Relaxed structures from a DFT study of interstitial Mo in WS2 (P63/mmc)

They can include metastable forms and reference structures, such as a clean host or a free molecule. Learned potentials proposed many of the starting structures, and made any amorphous part.

A periodic cell (MoS36W18, charge -1, net moment 1 μB), relaxed in HSE06:
55
Lattice="9.5115 0 0 4.7557 8.2372 0 0 0 12.4942" pbc="T T T"
Mo 3.108 1.78 0.443
S 1.495 0.877 1.671
S 4.774 0.944 1.69
S 7.92 0.93 1.685
S 3.196 3.646 1.687
S 6.34 3.661 1.677
S 9.533 3.655 1.686
S 4.758 6.395 1.679
S 7.931 6.432 1.683
S 11.105 6.408 1.673
W 6.348 1.839 3.242
W 4.761 4.575 3.237
W 7.928 4.578 3.211
W 11.101 4.581 3.237
W 6.318 7.311 3.24
W 9.524 7.321 3.232
W 12.679 7.321 3.222
W 3.168 1.818 3.325
W 9.487 1.823 3.251
S 1.562 0.903 4.801
S 4.787 0.903 4.797
S 7.92 0.903 4.79
S 3.175 3.686 4.795
S 6.365 3.679 4.777
S 9.508 3.678 4.773
S 4.743 6.409 4.781
S 7.936 6.406 4.766
S 11.111 6.415 4.773
S 3.173 1.833 7.69
S 6.372 1.845 7.706
S 9.49 1.84 7.714
S 4.786 4.59 7.711
S 7.929 4.577 7.746
S 11.066 4.588 7.712
S 6.335 7.297 7.712
S 9.512 7.289 7.708
S 12.68 7.32 7.743
W 1.57 0.906 9.221
W 4.792 0.901 9.21
W 3.176 3.701 9.216
W 7.93 0.927 9.281
W 6.343 3.658 9.28
W 9.522 3.655 9.281
W 4.768 6.405 9.28
W 7.926 6.424 9.279
W 11.089 6.403 9.276
S 3.193 1.843 10.712
S 6.314 1.816 10.818
S 9.536 1.814 10.823
S 4.736 4.561 10.818
S 7.925 4.578 10.828
S 11.115 4.563 10.818
S 6.339 7.349 10.821
S 9.51 7.346 10.815
S 12.676 7.318 10.824

A periodic cell (MoS36W18, charge -2, net moment 2 μB), relaxed in HSE06 with forces of up to 0.11 eV/Å left:
55
Lattice="9.5115 0 0 4.7557 8.2372 0 0 0 12.4942" pbc="T T T"
Mo 3.124 1.791 0.456
S 1.447 0.852 1.624
S 4.816 0.928 1.657
S 7.915 0.932 1.695
S 3.201 3.68 1.658
S 6.343 3.664 1.685
S 9.528 3.658 1.684
S 4.754 6.39 1.688
S 7.931 6.425 1.68
S 11.106 6.405 1.68
W 7.931 4.58 3.222
W 11.099 4.574 3.241
W 6.324 7.311 3.239
W 9.518 7.322 3.235
W 12.678 7.32 3.227
W 3.169 1.819 3.277
W 6.348 1.849 3.259
W 9.49 1.83 3.254
W 4.768 4.571 3.252
S 1.583 0.914 4.785
S 4.763 0.912 4.788
S 7.924 0.905 4.795
S 3.173 3.662 4.787
S 6.369 3.682 4.794
S 9.507 3.674 4.78
S 4.749 6.413 4.786
S 7.932 6.409 4.771
S 11.104 6.412 4.774
S 3.172 1.833 7.69
S 6.371 1.847 7.707
S 9.488 1.84 7.712
S 4.788 4.588 7.713
S 11.068 4.588 7.713
S 6.334 7.296 7.708
S 9.513 7.291 7.709
S 12.68 7.32 7.745
S 7.932 4.578 7.75
W 1.568 0.904 9.217
W 4.787 0.901 9.21
W 3.174 3.696 9.216
W 7.928 0.927 9.282
W 6.343 3.658 9.281
W 9.526 3.652 9.283
W 4.769 6.405 9.281
W 7.925 6.43 9.279
W 11.088 6.402 9.277
S 3.181 1.835 10.742
S 6.31 1.816 10.82
S 9.54 1.809 10.827
S 4.735 4.559 10.819
S 7.928 4.58 10.827
S 11.12 4.561 10.821
S 12.677 7.319 10.826
S 6.339 7.355 10.824
S 9.509 7.351 10.818

A periodic cell (MoS36W18, charge -3, net moment 1 μB), relaxed in HSE06 with forces of up to 0.14 eV/Å left:
55
Lattice="9.5115 0 0 4.7557 8.2372 0 0 0 12.4942" pbc="T T T"
Mo 3.144 1.833 0.468
S 1.513 0.869 1.611
S 4.8 0.91 1.635
S 3.194 3.722 1.617
S 7.929 0.937 1.697
S 6.334 3.659 1.674
S 9.534 3.656 1.681
S 4.769 6.399 1.689
S 7.935 6.428 1.683
S 11.098 6.402 1.694
W 6.335 1.845 3.244
W 4.758 4.57 3.242
W 7.925 4.575 3.217
W 12.679 7.316 3.225
W 3.162 1.82 3.267
W 9.5 1.843 3.261
W 11.088 4.572 3.26
W 6.339 7.304 3.251
W 9.508 7.308 3.256
S 1.581 0.913 4.785
S 4.755 0.913 4.781
S 7.916 0.901 4.784
S 3.17 3.656 4.785
S 6.357 3.673 4.783
S 9.495 3.671 4.786
S 4.741 6.407 4.785
S 7.926 6.393 4.78
S 11.114 6.414 4.785
S 3.172 1.832 7.692
S 9.486 1.839 7.708
S 6.371 1.85 7.706
S 4.787 4.584 7.713
S 11.068 4.587 7.713
S 6.33 7.294 7.703
S 9.516 7.289 7.707
S 12.68 7.321 7.747
S 7.934 4.579 7.756
W 1.563 0.898 9.214
W 4.789 0.897 9.209
W 3.171 3.696 9.219
W 7.927 0.931 9.282
W 9.532 3.645 9.284
W 6.342 3.657 9.282
W 4.771 6.402 9.281
W 7.922 6.439 9.28
W 11.086 6.399 9.276
S 3.177 1.825 10.761
S 6.306 1.818 10.825
S 9.543 1.806 10.831
S 4.734 4.556 10.824
S 7.93 4.584 10.825
S 11.122 4.559 10.825
S 12.677 7.319 10.827
S 6.335 7.359 10.83
S 9.511 7.354 10.821

A periodic cell (MoS36W18, charge +4), relaxed in HSE06 with forces of up to 0.11 eV/Å left:
55
Lattice="9.5115 0 0 4.7557 8.2372 0 0 0 12.4942" pbc="T T T"
Mo 0.034 0.025 0.043
S 4.749 0.915 1.645
S 7.918 0.923 1.631
S 3.167 3.669 1.638
S 6.346 3.673 1.635
S 1.607 0.866 1.68
S 9.515 3.674 1.66
S 4.805 6.433 1.675
S 7.933 6.407 1.677
S 11.088 6.409 1.659
W 3.172 1.839 3.185
W 6.332 1.835 3.176
W 9.505 1.837 3.197
W 4.751 4.56 3.184
W 7.919 4.569 3.207
W 11.101 4.575 3.203
W 9.508 7.328 3.209
W 12.668 7.317 3.201
W 6.364 7.303 3.254
S 4.761 0.942 4.738
S 7.918 0.924 4.732
S 3.18 3.665 4.741
S 6.327 3.652 4.737
S 9.514 3.655 4.744
S 1.594 0.938 4.752
S 4.744 6.394 4.751
S 7.954 6.394 4.776
S 11.104 6.414 4.75
S 6.315 1.847 7.81
S 9.53 1.844 7.842
S 4.756 4.579 7.841
S 7.944 4.588 7.848
S 11.091 4.574 7.848
S 12.677 7.301 7.831
S 3.157 1.822 7.85
S 6.353 7.317 7.859
S 9.509 7.301 7.85
W 7.904 0.935 9.328
W 1.594 0.916 9.405
W 4.761 0.917 9.381
W 3.172 3.667 9.389
W 6.355 3.669 9.38
W 9.52 3.682 9.407
W 4.763 6.398 9.386
W 7.941 6.402 9.411
W 11.098 6.405 9.4
S 3.183 1.833 10.932
S 6.34 1.831 10.912
S 9.446 1.816 10.914
S 4.759 4.564 10.93
S 9.523 7.327 10.941
S 12.679 7.377 10.909
S 7.926 4.566 10.954
S 11.106 4.577 10.951
S 6.351 7.289 10.957

A periodic cell (MoS36W18, charge -4), relaxed in HSE06 with forces of up to 0.15 eV/Å left:
55
Lattice="9.5115 0 0 4.7557 8.2372 0 0 0 12.4942" pbc="T T T"
Mo 3.153 1.823 0.486
S 1.478 0.858 1.573
S 4.839 0.886 1.589
S 3.187 3.74 1.593
S 7.922 0.945 1.704
S 6.34 3.661 1.67
S 9.528 3.657 1.675
S 4.771 6.396 1.701
S 7.931 6.424 1.678
S 11.096 6.403 1.705
W 3.166 1.831 3.221
W 7.927 4.578 3.223
W 12.678 7.32 3.227
W 6.33 1.861 3.256
W 9.501 1.852 3.262
W 4.773 4.557 3.254
W 11.082 4.562 3.259
W 6.352 7.299 3.262
W 9.494 7.304 3.261
S 1.602 0.924 4.771
S 4.735 0.92 4.773
S 7.916 0.904 4.787
S 3.17 3.643 4.776
S 6.364 3.676 4.798
S 9.494 3.669 4.791
S 4.742 6.407 4.785
S 7.925 6.391 4.79
S 11.111 6.413 4.782
S 3.172 1.832 7.694
S 9.485 1.837 7.707
S 6.369 1.851 7.709
S 4.788 4.584 7.716
S 11.07 4.587 7.715
S 6.328 7.295 7.698
S 9.517 7.291 7.707
S 12.677 7.32 7.75
S 7.937 4.58 7.761
W 1.563 0.895 9.213
W 4.785 0.895 9.212
W 3.169 3.694 9.22
W 7.926 0.93 9.284
W 9.539 3.64 9.287
W 6.344 3.656 9.283
W 4.772 6.405 9.282
W 7.92 6.448 9.278
W 11.083 6.399 9.278
S 3.167 1.828 10.79
S 6.304 1.818 10.827
S 9.549 1.802 10.837
S 4.735 4.556 10.824
S 7.935 4.587 10.822
S 11.124 4.556 10.831
S 12.677 7.319 10.83
S 6.337 7.365 10.836
S 9.508 7.357 10.827

A periodic cell (MoS36W18, charge +6), relaxed in HSE06 with forces of up to 0.13 eV/Å left:
55
Lattice="9.5115 0 0 4.7557 8.2372 0 0 0 12.4942" pbc="T T T"
Mo 14.096 8.193 0.188
S 1.61 0.854 1.638
S 4.752 0.878 1.634
S 7.876 0.976 1.649
S 3.171 3.62 1.628
S 6.354 3.635 1.624
S 9.515 3.636 1.645
S 4.845 6.331 1.629
S 11.08 6.359 1.629
S 7.944 6.36 1.654
W 12.698 7.285 3.114
W 3.176 1.798 3.175
W 6.307 1.817 3.181
W 9.517 1.804 3.189
W 4.759 4.51 3.168
W 7.923 4.531 3.196
W 11.099 4.533 3.177
W 6.367 7.27 3.217
W 9.51 7.285 3.186
S 1.597 0.89 4.733
S 4.757 0.889 4.732
S 7.926 0.874 4.701
S 3.18 3.631 4.724
S 6.331 3.628 4.741
S 9.524 3.622 4.733
S 4.748 6.371 4.71
S 7.945 6.367 4.747
S 11.136 6.39 4.699
S 3.175 1.831 7.845
S 6.339 1.837 7.841
S 4.763 4.563 7.835
S 9.518 1.847 7.868
S 7.956 4.593 7.874
S 11.074 4.58 7.864
S 6.356 7.32 7.869
S 9.505 7.296 7.859
S 12.67 7.315 7.864
W 1.613 0.935 9.383
W 4.763 0.906 9.382
W 7.916 0.942 9.371
W 3.173 3.676 9.384
W 6.368 3.679 9.386
W 9.521 3.669 9.428
W 4.769 6.382 9.364
W 7.941 6.416 9.423
W 11.092 6.405 9.407
S 3.184 1.838 10.921
S 6.332 1.838 10.919
S 4.763 4.566 10.924
S 11.109 4.578 10.948
S 12.709 7.323 10.915
S 9.512 1.792 10.964
S 7.923 4.582 10.961
S 6.295 7.34 10.957
S 9.517 7.33 10.952

A periodic cell (MoS36W18, charge +4, net moment 2 μB), relaxed in HSE06:
55
Lattice="9.5115 0 0 4.7557 8.2372 0 0 0 12.4942" pbc="T T T"
S 4.757 0.915 1.622
S 7.934 0.911 1.647
S 3.168 3.668 1.619
S 6.35 3.669 1.61
S 9.513 3.673 1.639
S 7.933 6.408 1.642
S 11.094 6.41 1.645
S 1.576 0.909 1.655
S 4.755 6.426 1.654
W 3.181 1.84 3.163
W 6.325 1.842 3.162
W 9.505 1.851 3.202
W 4.755 4.557 3.161
W 7.916 4.572 3.182
W 11.098 4.574 3.185
W 6.352 7.309 3.208
W 9.507 7.328 3.187
W 12.661 7.313 3.209
S 1.601 0.931 4.722
S 4.76 0.939 4.72
S 7.912 0.932 4.725
S 3.186 3.662 4.719
S 6.33 3.659 4.719
S 9.513 3.675 4.734
S 4.757 6.392 4.727
S 7.936 6.405 4.737
S 11.089 6.407 4.739
S 3.178 1.83 7.749
S 6.33 1.832 7.75
S 9.51 1.846 7.761
S 4.754 4.562 7.754
S 7.936 4.578 7.769
S 11.08 4.575 7.769
S 6.355 7.305 7.763
S 9.507 7.298 7.768
S 12.665 7.306 7.766
W 1.605 0.924 9.279
W 4.76 0.909 9.301
W 7.914 0.928 9.28
W 3.169 3.664 9.303
W 6.35 3.665 9.305
W 9.511 3.68 9.326
W 4.762 6.387 9.285
W 7.942 6.395 9.326
W 11.085 6.397 9.324
S 3.173 1.827 10.842
S 6.333 1.829 10.845
S 9.511 1.812 10.833
S 4.753 4.564 10.848
S 6.332 7.326 10.84
S 12.691 7.328 10.832
S 7.917 4.568 10.877
S 11.098 4.569 10.868
S 9.509 7.322 10.866
Mo 9.51 0 12.491

A periodic cell (MoS36W18, charge +6, net moment 2 μB), relaxed in HSE06:
55
Lattice="9.5115 0 0 4.7557 8.2372 0 0 0 12.4942" pbc="T T T"
Mo 4.758 8.218 0.046
S 1.58 0.88 1.723
S 4.761 0.88 1.691
S 7.94 0.876 1.721
S 3.172 3.628 1.69
S 6.352 3.628 1.682
S 9.516 3.635 1.716
S 4.757 6.385 1.709
S 7.939 6.368 1.716
S 11.094 6.368 1.719
W 3.187 1.802 3.233
W 6.324 1.804 3.232
W 4.757 4.52 3.228
W 9.509 1.814 3.276
W 7.913 4.529 3.25
W 11.106 4.529 3.252
W 6.356 7.269 3.271
W 9.51 7.296 3.253
W 12.661 7.269 3.273
S 1.607 0.89 4.779
S 4.764 0.902 4.783
S 7.916 0.89 4.781
S 3.196 3.621 4.78
S 6.33 3.62 4.779
S 9.517 3.638 4.797
S 4.762 6.354 4.78
S 7.939 6.369 4.794
S 11.094 6.369 4.797
S 3.177 1.835 7.784
S 6.332 1.835 7.787
S 9.509 1.85 7.801
S 4.754 4.565 7.784
S 7.942 4.583 7.804
S 11.075 4.582 7.802
S 6.356 7.313 7.801
S 9.508 7.301 7.799
S 12.664 7.314 7.803
W 1.61 0.935 9.308
W 4.761 0.907 9.329
W 7.916 0.935 9.31
W 3.166 3.674 9.33
W 6.358 3.675 9.331
W 4.763 6.39 9.305
W 11.085 6.402 9.349
W 9.514 3.683 9.354
W 7.948 6.4 9.35
S 3.177 1.835 10.863
S 6.332 1.835 10.865
S 9.514 1.818 10.872
S 4.755 4.569 10.866
S 7.919 4.575 10.9
S 11.1 4.576 10.893
S 6.331 7.328 10.859
S 9.51 7.324 10.891
S 12.692 7.326 10.857

A periodic cell (MoS36W18, charge +2, net moment 2 μB), relaxed in HSE06:
55
Lattice="9.5115 0 0 4.7557 8.2372 0 0 0 12.4942" pbc="T T T"
S 4.752 0.88 1.62
S 3.165 3.634 1.611
S 6.347 3.638 1.613
S 9.511 3.622 1.637
S 11.099 6.38 1.639
S 1.564 0.829 1.691
S 7.939 0.878 1.667
S 4.788 6.427 1.682
S 7.92 6.378 1.653
W 3.175 1.806 3.16
W 6.321 1.808 3.163
W 9.505 1.806 3.217
W 4.75 4.53 3.156
W 7.924 4.538 3.182
W 11.094 4.538 3.174
W 9.508 7.287 3.184
W 12.665 7.279 3.216
W 6.361 7.268 3.26
S 4.755 0.9 4.719
S 7.903 0.896 4.737
S 3.18 3.629 4.714
S 6.326 3.626 4.718
S 9.515 3.64 4.738
S 11.086 6.366 4.739
S 1.608 0.906 4.75
S 4.744 6.345 4.751
S 7.963 6.354 4.759
S 3.18 1.835 7.742
S 6.304 1.847 7.721
S 9.523 1.856 7.729
S 4.751 4.561 7.742
S 6.364 7.304 7.744
S 12.659 7.295 7.73
S 7.941 4.575 7.763
S 11.087 4.572 7.767
S 9.511 7.301 7.762
W 7.906 0.933 9.22
W 1.601 0.921 9.265
W 4.759 0.913 9.297
W 3.173 3.663 9.306
W 6.343 3.663 9.298
W 9.517 3.671 9.324
W 4.761 6.394 9.263
W 7.945 6.393 9.318
W 11.091 6.394 9.32
S 3.167 1.821 10.841
S 6.347 1.823 10.828
S 9.479 1.774 10.798
S 4.756 4.579 10.843
S 6.328 7.324 10.814
S 12.703 7.372 10.788
S 7.92 4.563 10.867
S 11.102 4.567 10.869
S 9.515 7.32 10.86
Mo 4.753 8.216 12.487

A periodic cell (MoS36W18, net moment 4 μB), relaxed in HSE06 with forces of up to 0.15 eV/Å left:
55
Lattice="9.5115 0 0 4.7557 8.2372 0 0 0 12.4942" pbc="T T T"
Mo 3.196 1.863 0.429
S 1.482 0.861 1.667
S 4.839 0.899 1.698
S 7.917 0.926 1.71
S 3.196 3.737 1.708
S 6.339 3.663 1.702
S 9.519 3.662 1.695
S 4.756 6.393 1.706
S 7.929 6.411 1.692
S 11.098 6.403 1.695
W 7.926 4.575 3.237
W 12.673 7.314 3.24
W 3.155 1.819 3.256
W 9.495 1.835 3.258
W 6.347 1.851 3.273
W 4.779 4.574 3.274
W 11.079 4.58 3.26
W 6.334 7.303 3.252
W 9.51 7.302 3.254
S 1.583 0.912 4.79
S 4.745 0.913 4.789
S 7.926 0.905 4.8
S 3.167 3.653 4.792
S 6.365 3.674 4.813
S 9.501 3.664 4.798
S 4.75 6.416 4.801
S 7.923 6.401 4.792
S 11.099 6.41 4.795
S 3.171 1.83 7.677
S 6.366 1.845 7.702
S 9.479 1.844 7.696
S 4.778 4.588 7.705
S 7.93 4.578 7.735
S 11.078 4.59 7.705
S 6.334 7.287 7.695
S 9.517 7.294 7.701
S 12.68 7.32 7.732
W 1.553 0.896 9.193
W 4.79 0.901 9.207
W 3.175 3.694 9.213
W 7.929 0.924 9.269
W 6.345 3.664 9.27
W 9.523 3.661 9.269
W 4.764 6.405 9.269
W 7.93 6.419 9.266
W 11.096 6.406 9.27
S 3.151 1.809 10.649
S 6.322 1.822 10.806
S 9.531 1.815 10.802
S 4.742 4.564 10.808
S 7.93 4.579 10.818
S 11.112 4.566 10.809
S 6.338 7.344 10.802
S 9.512 7.34 10.806
S 12.682 7.321 10.819

A periodic cell (MoS36W18, charge -2), relaxed in HSE06:
55
Lattice="9.5115 0 0 4.7557 8.2372 0 0 0 12.4942" pbc="T T T"
Mo 3.138 1.827 0.456
S 1.547 0.896 1.655
S 4.768 0.925 1.665
S 7.931 0.932 1.686
S 3.186 3.683 1.651
S 6.326 3.655 1.671
S 9.541 3.656 1.686
S 4.769 6.404 1.681
S 7.936 6.432 1.687
S 11.101 6.406 1.68
W 6.337 1.829 3.231
W 4.747 4.577 3.231
W 7.922 4.57 3.207
W 6.328 7.309 3.246
W 9.521 7.31 3.249
W 12.68 7.317 3.222
W 3.165 1.818 3.323
W 9.496 1.828 3.252
W 11.096 4.587 3.253
S 1.559 0.901 4.797
S 4.779 0.901 4.792
S 7.915 0.9 4.781
S 3.171 3.68 4.795
S 6.353 3.669 4.767
S 9.499 3.673 4.774
S 4.739 6.406 4.781
S 7.931 6.392 4.769
S 11.119 6.419 4.785
S 3.171 1.832 7.693
S 6.371 1.849 7.706
S 9.488 1.841 7.711
S 4.789 4.585 7.711
S 11.066 4.587 7.711
S 6.333 7.295 7.709
S 9.514 7.288 7.707
S 12.68 7.321 7.745
S 7.932 4.578 7.752
W 1.563 0.902 9.219
W 4.792 0.898 9.209
W 3.173 3.701 9.216
W 7.928 0.931 9.281
W 9.527 3.65 9.284
W 6.342 3.656 9.282
W 4.769 6.401 9.28
W 7.925 6.432 9.281
W 11.087 6.4 9.274
S 3.183 1.833 10.734
S 6.309 1.816 10.823
S 9.537 1.81 10.829
S 4.734 4.556 10.822
S 7.927 4.581 10.827
S 11.119 4.561 10.822
S 9.513 7.349 10.818
S 12.677 7.319 10.824
S 6.334 7.352 10.825

A periodic cell (MoS36W18, charge -1, net moment 3 μB), relaxed in HSE06 with forces of up to 0.16 eV/Å left:
55
Lattice="9.5115 0 0 4.7557 8.2372 0 0 0 12.4942" pbc="T T T"
Mo 3.182 1.841 0.432
S 1.514 0.878 1.682
S 4.814 0.896 1.689
S 7.921 0.927 1.692
S 3.18 3.713 1.689
S 6.337 3.661 1.693
S 9.521 3.662 1.69
S 4.757 6.399 1.689
S 7.929 6.415 1.688
S 11.101 6.406 1.685
W 7.926 4.576 3.231
W 11.089 4.584 3.25
W 6.332 7.302 3.249
W 9.515 7.306 3.247
W 12.677 7.32 3.229
W 3.165 1.823 3.282
W 6.346 1.836 3.256
W 9.492 1.833 3.252
W 4.76 4.578 3.254
S 1.577 0.91 4.793
S 4.758 0.909 4.795
S 7.924 0.905 4.794
S 3.168 3.664 4.795
S 6.36 3.673 4.795
S 9.501 3.666 4.789
S 4.746 6.413 4.792
S 7.925 6.399 4.785
S 11.107 6.414 4.788
S 3.17 1.831 7.68
S 6.369 1.845 7.705
S 9.485 1.84 7.707
S 4.785 4.589 7.707
S 7.929 4.576 7.739
S 11.07 4.589 7.706
S 6.334 7.292 7.703
S 9.514 7.291 7.703
S 12.68 7.32 7.738
W 1.566 0.902 9.208
W 4.784 0.901 9.205
W 3.173 3.694 9.208
W 7.928 0.924 9.276
W 6.344 3.662 9.273
W 9.522 3.659 9.275
W 4.766 6.406 9.275
W 7.929 6.42 9.272
W 11.092 6.404 9.272
S 3.165 1.826 10.7
S 6.313 1.817 10.811
S 9.535 1.814 10.813
S 4.734 4.559 10.81
S 7.928 4.578 10.821
S 11.118 4.561 10.811
S 6.34 7.348 10.812
S 9.509 7.347 10.809
S 12.679 7.319 10.822

A periodic cell (MoS36W18, charge +1, net moment 1 μB), relaxed in HSE06:
55
Lattice="9.5115 0 0 4.7557 8.2372 0 0 0 12.4942" pbc="T T T"
S 4.752 0.874 1.616
S 3.161 3.629 1.615
S 6.351 3.635 1.618
S 11.107 6.381 1.643
S 1.502 0.837 1.71
S 7.998 0.888 1.694
S 9.51 3.608 1.657
S 4.791 6.438 1.689
S 7.91 6.381 1.656
W 3.167 1.793 3.154
W 6.326 1.796 3.159
W 4.749 4.53 3.156
W 7.929 4.542 3.192
W 11.092 4.539 3.182
W 9.507 7.285 3.183
W 12.67 7.281 3.226
W 9.505 1.824 3.278
W 6.359 7.268 3.275
S 4.755 0.895 4.712
S 3.182 3.62 4.71
S 6.325 3.62 4.714
S 11.084 6.367 4.742
S 1.621 0.901 4.775
S 7.888 0.89 4.76
S 9.518 3.671 4.767
S 4.743 6.338 4.758
S 7.966 6.357 4.766
S 3.183 1.834 7.738
S 6.3 1.844 7.714
S 9.524 1.863 7.722
S 4.749 4.53 7.713
S 6.378 7.311 7.72
S 12.646 7.3 7.706
S 7.941 4.581 7.767
S 11.084 4.581 7.771
S 9.512 7.306 7.768
W 7.908 0.933 9.205
W 4.762 6.377 9.202
W 1.597 0.92 9.255
W 4.76 0.915 9.298
W 3.175 3.661 9.298
W 6.338 3.658 9.289
W 9.518 3.671 9.324
W 7.94 6.404 9.322
W 11.1 6.408 9.326
S 3.16 1.82 10.837
S 6.357 1.819 10.824
S 9.476 1.763 10.791
S 4.756 4.593 10.823
S 6.269 7.313 10.787
S 12.766 7.364 10.77
S 7.915 4.566 10.862
S 11.105 4.572 10.866
S 9.515 7.326 10.865
Mo 4.753 8.217 12.487

A periodic cell (MoS36W18, charge +3, net moment 3 μB), relaxed in DD-RSH-CAM:
55
Lattice="9.5115 0 0 4.7557 8.2372 0 0 0 12.4942" pbc="T T T"
Mo 0.003 0.003 0.047
S 6.353 3.668 1.645
S 1.585 0.914 1.696
S 4.761 0.916 1.656
S 7.934 0.915 1.69
S 3.173 3.667 1.654
S 9.517 3.67 1.67
S 4.76 6.416 1.691
S 7.936 6.408 1.671
S 11.099 6.409 1.674
W 3.188 1.84 3.202
W 6.326 1.843 3.201
W 9.508 1.847 3.241
W 4.759 4.553 3.2
W 7.923 4.572 3.215
W 11.1 4.572 3.217
W 6.355 7.308 3.243
W 9.511 7.324 3.217
W 12.667 7.312 3.243
S 1.606 0.928 4.767
S 4.763 0.932 4.764
S 7.914 0.929 4.771
S 3.188 3.66 4.764
S 6.336 3.658 4.764
S 9.516 3.674 4.776
S 4.76 6.388 4.771
S 7.94 6.403 4.778
S 11.092 6.404 4.779
S 3.179 1.836 7.81
S 6.331 1.837 7.811
S 9.511 1.852 7.818
S 4.756 4.566 7.813
S 7.936 4.582 7.825
S 11.084 4.58 7.825
S 6.357 7.311 7.818
S 9.508 7.308 7.825
S 12.665 7.311 7.821
W 1.605 0.928 9.346
W 7.916 0.931 9.346
W 4.763 6.393 9.348
W 4.76 0.916 9.372
W 3.172 3.667 9.372
W 6.348 3.667 9.375
W 9.512 3.687 9.389
W 7.946 6.397 9.388
W 11.084 6.4 9.386
S 3.172 1.831 10.915
S 6.336 1.831 10.918
S 9.511 1.824 10.897
S 4.754 4.57 10.919
S 7.919 4.572 10.944
S 11.099 4.574 10.935
S 6.337 7.324 10.899
S 9.511 7.324 10.933
S 12.687 7.326 10.894

A periodic cell (MoS36W18, charge +2, net moment 4 μB), relaxed in DD-RSH-CAM:
55
Lattice="9.5115 0 0 4.7557 8.2372 0 0 0 12.4942" pbc="T T T"
S 4.751 0.922 1.641
S 3.169 3.658 1.637
S 6.341 3.663 1.622
S 9.512 3.664 1.636
S 7.927 6.412 1.637
S 11.091 6.408 1.639
S 1.626 0.945 1.671
S 7.92 0.928 1.663
S 4.759 6.412 1.664
W 3.188 1.843 3.21
W 6.322 1.841 3.184
W 9.513 1.841 3.206
W 4.753 4.557 3.178
W 7.917 4.572 3.18
W 11.093 4.573 3.186
W 6.352 7.324 3.206
W 9.505 7.322 3.188
W 12.661 7.316 3.206
S 4.767 0.919 4.748
S 7.917 0.925 4.739
S 3.177 3.676 4.746
S 6.334 3.663 4.735
S 9.507 3.671 4.738
S 4.756 6.399 4.735
S 7.931 6.402 4.74
S 11.088 6.404 4.743
S 1.596 0.926 4.751
S 3.179 1.833 7.745
S 6.336 1.835 7.748
S 4.759 4.566 7.75
S 11.089 4.561 7.742
S 6.349 7.312 7.748
S 9.499 7.318 7.74
S 12.67 7.311 7.737
S 9.511 1.838 7.753
S 7.932 4.574 7.752
W 1.605 0.922 9.282
W 4.761 0.915 9.3
W 7.915 0.914 9.281
W 3.174 3.664 9.302
W 6.35 3.665 9.308
W 9.514 3.68 9.309
W 4.753 6.397 9.282
W 7.944 6.397 9.303
W 11.078 6.394 9.278
S 3.176 1.829 10.848
S 9.508 1.825 10.823
S 6.347 7.309 10.825
S 9.516 7.315 10.847
S 12.64 7.292 10.816
S 6.339 1.825 10.851
S 4.754 4.573 10.852
S 7.926 4.574 10.866
S 11.098 4.579 10.851
Mo -0.001 -0.001 12.491

A periodic cell (MoS36W18, charge +1, net moment 3 μB), relaxed in DD-RSH-CAM:
55
Lattice="9.5115 0 0 4.7557 8.2372 0 0 0 12.4942" pbc="T T T"
S 4.754 0.888 1.64
S 3.167 3.626 1.619
S 6.343 3.629 1.627
S 9.511 3.616 1.631
S 7.926 6.376 1.649
S 11.098 6.378 1.634
S 1.586 0.842 1.675
S 7.908 0.9 1.657
S 4.795 6.426 1.675
W 3.17 1.804 3.186
W 6.32 1.806 3.2
W 9.504 1.797 3.206
W 4.746 4.531 3.165
W 7.925 4.537 3.185
W 11.094 4.536 3.174
W 9.508 7.285 3.19
W 12.666 7.29 3.203
W 6.37 7.271 3.256
S 4.75 0.892 4.741
S 7.914 0.889 4.747
S 3.175 3.635 4.726
S 6.329 3.638 4.734
S 9.517 3.63 4.734
S 4.744 6.356 4.745
S 11.094 6.366 4.736
S 1.598 0.899 4.758
S 7.961 6.352 4.763
S 3.172 1.834 7.745
S 6.305 1.849 7.718
S 9.523 1.845 7.735
S 4.75 4.571 7.747
S 7.937 4.563 7.747
S 6.352 7.311 7.733
S 9.517 7.309 7.739
S 12.669 7.302 7.722
S 11.091 4.566 7.754
W 7.897 0.929 9.225
W 1.601 0.911 9.277
W 4.758 0.916 9.29
W 3.172 3.664 9.307
W 6.341 3.664 9.295
W 9.521 3.67 9.315
W 4.763 6.404 9.275
W 7.946 6.395 9.28
W 11.097 6.396 9.294
S 3.168 1.823 10.846
S 6.341 1.825 10.831
S 9.472 1.775 10.805
S 4.755 4.584 10.85
S 6.359 7.301 10.823
S 9.512 7.313 10.84
S 12.68 7.359 10.805
S 7.923 4.572 10.853
S 11.1 4.575 10.861
Mo 4.755 8.217 12.487

A periodic cell (MoS36W18, charge +1, net moment 5 μB), relaxed in DD-RSH-CAM:
55
Lattice="9.5115 0 0 4.7557 8.2372 0 0 0 12.4942" pbc="T T T"
S 9.512 3.63 1.644
S 7.928 6.376 1.646
S 11.097 6.376 1.643
S 1.62 0.9 1.676
S 4.759 0.893 1.661
S 7.893 0.908 1.676
S 3.181 3.627 1.658
S 6.337 3.628 1.658
S 4.762 6.335 1.67
W 3.182 1.803 3.224
W 6.32 1.807 3.227
W 9.508 1.804 3.21
W 4.753 4.52 3.227
W 7.923 4.54 3.198
W 11.094 4.539 3.194
W 6.346 7.279 3.209
W 9.508 7.288 3.196
W 12.67 7.279 3.207
S 9.514 3.634 4.747
S 7.934 6.372 4.748
S 11.095 6.372 4.744
S 1.587 0.884 4.755
S 4.755 0.879 4.765
S 7.925 0.883 4.753
S 3.166 3.631 4.764
S 6.352 3.636 4.769
S 4.755 6.372 4.755
S 3.172 1.829 7.736
S 6.332 1.829 7.732
S 9.512 1.828 7.726
S 4.752 4.567 7.734
S 7.915 4.564 7.711
S 11.101 4.569 7.716
S 6.342 7.318 7.727
S 9.511 7.322 7.715
S 12.68 7.317 7.726
W 1.597 0.921 9.274
W 4.758 0.912 9.284
W 7.92 0.921 9.271
W 3.173 3.662 9.286
W 6.344 3.661 9.283
W 9.513 3.681 9.253
W 4.759 6.397 9.271
W 7.947 6.394 9.253
W 11.085 6.397 9.257
S 3.17 1.825 10.838
S 6.339 1.825 10.835
S 9.505 1.866 10.811
S 4.755 4.571 10.836
S 7.929 4.573 10.822
S 11.086 4.574 10.822
S 6.374 7.293 10.805
S 9.508 7.308 10.82
S 12.646 7.3 10.804
Mo 4.755 8.218 12.487
